DFT results

## InSbS [Cm, No. 8], 2D sheet, 1L
r2SCAN+D3(BJ) results
remark: doubtful
ionization potential: 6.75 eV

## Au3Zn3Rh4Y6 [Amm2, No. 38]
PET-OMAD-S (machine-learned potential) results
volume per atom: 19.9 Å³ per atom

## InGa6As5Sb2 [Imm2], neutral Ga vacancy (site 5 of 6), 28-atom cell, from the pure elements
PBEsol results
E_form: 1.52 eV

## FeNb2B2 [P4/mbm, No. 127], neutral Fe_Nb, relative to the pure elements, supercell of 30 atoms
SCAN+rVV10 results
remark: doubtful: it includes the strain energy of another functional's geometry
E_form: 2.05 eV

## Os4SiGe3 [R3, No. 146]
evGW0@PBEsol results
median energy of optical excitations: 3.434 eV

## NbTi3Zr2N6 [Pmm2, No. 25]
r2SCAN+rVV10 results
density of states within about 0.4 eV of the Fermi energy: 0.411 states/eV per atom

## Be2GeSiAs2P2 [P1]
HSE06 results
E_mix (ref. Be2GeSiP4 and Be2GeSiAs4, both I-4): 4.047 meV per atom

## Ta2CrMo2Fe [C2/m]
MS1 results
calculated VBM–CBM gap: 0.00 eV

## (110) ZnCdS2 surface [Pmc21, No. 26], t_film = 10.2 Å
PBEsol results
conduction band minimum below the vacuum level: 4.17 eV

## ZrHf3C3N [Cm, No. 8], neutral V_N (next to 3 Hf and 3 Zr), relative to the pure elements, supercell of 48 atoms
MS0 results
remark: doubtful: it includes the strain energy of another functional's geometry
E_form: 3.08 eV

## ceria (CeO2) [Fm-3m], (111) surface, 9.3 Å film
HSE06 results
calculated VBM–CBM gap: 3.59 eV
expt.: bulk CeO2 (cubic, Fm-3m): band gap = 3.2 eV

## SnAl5W2Hf4 [Cm, No. 8], small pair separation
r2SCAN results
density of states within about 0.4 eV of the Fermi energy: 0.539 states/eV per atom
E_int of the pair (< 0 for attraction): 0.214 eV

## Ti3Rh2Pd [P4/mmm], (110) surface, 8.2 Å film
HSE06 results
remark: doubtful: it includes the strain energy of another functional's geometry
surface energy per unit area: 1.82 J/m^2

## (001) Ni6CoHf2 surface [C2/m, No. 12], t_film = 11.9 Å
PBEsol results
net spin moment: 0.15 Bohr magnetons per atom

## (100) CoLa3 surface [Pnma, No. 62], t_film = 3.5 Å
HSE06 results
calculated VBM–CBM gap: 0.00 eV
expt.: bulk CoLa3 (Pnma): band gap = 0 eV (a metal, no gap)

## GaCuPt2Sr [I-4m2, No. 119], Ag_Cu, substitution level 1/5
r2SCAN results
a-axis lattice constant: 4.235 Å
unit-cell parameter c: 10.96 Å
average distance from the dopant site to its 4 nearest neighbors: 2.679 Å
relative variation of the volume per atom: 1.444 %